ordered Hf0.5Zr0.5WSi2 (No. 6) was studied in r2SCAN (remark: doubtful), where its phonon-limited resistivity at 300 K equals 53.6 μΩ cm.
Within PBEsol, KCdSbBr5Cl (P1) is found to have a bulk modulus of 13 GPa.
Within MS0, Ca1 Cl3 Li1 (No. 161) is found to have a theoretical band gap of 6.82 eV.
Hf1 S1 Sn1 Te3 (No. 2) was studied in HSE06+D3(BJ) (remark: doubtful: it includes the strain energy of another functional's geometry), where its formation energy equals -0.65 eV/atom.
RbHS (P21/m) (on the lattice of CsHS) was studied in LDA, where its theoretical band gap equals 2.63 eV.
Within PBE0, Bi1 S1 Sb1 Te2 (No. 10) is found to have a theoretical band gap of 1.08 eV.
NiSiP (F-43m) was studied in HSE06, where its theoretical band gap equals 0.00 eV.
Within HSE06, Cr1 F6 Sr1 (No. 149) is found to have a formation energy of -3.20 eV/atom.
Cu1 Nb2 O1 S5 (No. 1) was studied in HSE12s, where its theoretical band gap equals 0.00 eV.
Within PBEsol, ordered Ba0.5Sr1.5AuO2I (No. 8) is found to have a transverse speed of sound in a polycrystal of 1.648 km/s, an elastic Debye temperature of 188.5 K and a hole mass (harmonic mean over directions) of 4.919 m_e.
dhcp Pd (No. 194) was studied in r2SCAN+rVV10, where its energy relative to the fcc structure equals 15.47 meV/atom.
Cu3 Hf2 Sc1 (No. 123) was studied in PET-OMAD-S (machine-learned potential), where its volume equals 16.5 Å³/atom.
ordered K0.5Rb0.5NaS (No. 99) was studied in WC, where its elastic Debye temperature equals 255.3 K.
Within r2SCAN, Ni1 O6 Zn5 (No. 12) (+4.5% shear strain between [100] and [010]) (remark: without LO-TO splitting) is found to have a highest zone-center phonon frequency of 530 cm-1.
Cu2 O5 Zn3 (No. 160) was studied in PBEsol, where its density of states within about 0.2 eV of the Fermi level equals 0.555 states/eV per atom.
Within PBEsol, YNbO4 (Cmcm) is found to have a static dielectric constant of 10.7.
Within HSE06, BiAgSeS (P3m1) (on the lattice of YAgSeS) (remark: without LO-TO splitting) is found to have a highest zone-center phonon frequency of 312 cm-1.
Within LDA, Mg4 O3 S2 Sr1 (No. 8) is found to have a mean electron effective mass of 0.30 m_e.
Within MS1, Ag2 Hg1 S4 Si1 (No. 121) is found to have a volume of 22.6 Å³/atom.
Ir1 Nb1 Pb1 (No. 216) was studied in r2SCAN, where its mean electron effective mass equals 0.26 m_e.
Within r2SCAN, Ge1 La3 S1 Se1 (No. 5) is found to have a volume of 28.5 Å³/atom.
Experiment gives CuSbS2 (Pnma) a volume of 20.69 Å³/atom (diffraction). chalcostibite CuSbS2 was studied in PET-OMat-S+D3(BJ) (machine-learned potential), where its volume equals 20.1 Å³/atom.
WPt2Ni (P4/mmm) was studied in PBEsol, where its density of states within about 0.4 eV of the Fermi level equals 1.301 states/eV per atom, its spin polarisation near the Fermi level equals 4.15 %, its highest zone-centre vibration of the computed cell equals 201.1 cm⁻¹ and its largest spin moment on one atom equals 0.313 μB.
Within r2SCAN, Ag2 Ba1 S2 Sn1 Te2 (No. 5) is found to have a mean electron effective mass of 0.51 m_e.
Within r2SCAN, ordered AgAlSeTe0.5S0.5 (No. 1) is found to have a lowest optical phonon at the zone centre (negative if imaginary) of 25.40 cm⁻¹, a mean electronic relative permittivity of 6.300 and a long-wavelength refractive index (mean over directions) of 2.510.
As1 Br1 Cl2 (No. 1) was studied in PET-OMat-S+D3(BJ) (machine-learned potential), where its lowest optical phonon at the zone centre (negative if imaginary) equals 47.64 cm⁻¹.
Li1 Ru1 Sn1 Ta1 (No. 216) was studied in SCAN, where its hole mass (harmonic mean over directions) equals 0.583 m_e.
Within HISS, Br6 In1 Mn1 V1 (No. 149) is found to have a density of states within about 0.2 eV of the Fermi level of 0.020 states/eV per atom, a spin polarisation near the Fermi level of -46.54 % and a largest spin moment on one atom of 4.670 μB.
Within PET-MAD-S 1.6 (machine-learned potential), ordered Cd0.25Mg0.75S0.5Te0.5 (No. 6) (remark: without LO-TO splitting) is found to have a highest zone-center phonon frequency of 347 cm-1.
Within PBEsol, Cd5MgS4Te2 (P3m1) is found to have an elastic constant C44 of 12.97 GPa, a Poisson's ratio (Hill average) of 0.367, a longitudinal speed of sound in a polycrystal of 3.798 km/s, a transverse speed of sound in a polycrystal of 1.740 km/s and an elastic Debye temperature of 194.0 K.
wurtzite BeS (P63mc) was studied in r2SCAN+D3(BJ), where its volume equals 14.3 Å³/atom.
Br4 Cl2 In1 Rb1 Sn1 (No. 5) (-2.4% biaxial strain in the (001) plane, other dimensions held) was studied in r2SCANh, where its theoretical smallest direct gap equals 3.297 eV.